{"formula": "baddeleyite-type TaNO(100) slab", "case": "9.8 Å slab", "experimental value": "bulk TaNO (P21/c): smallest direct gap = 2.67 eV (powder, optical)", "xc": "HSEsol", "calculated smallest direct gap [eV]": 2.659}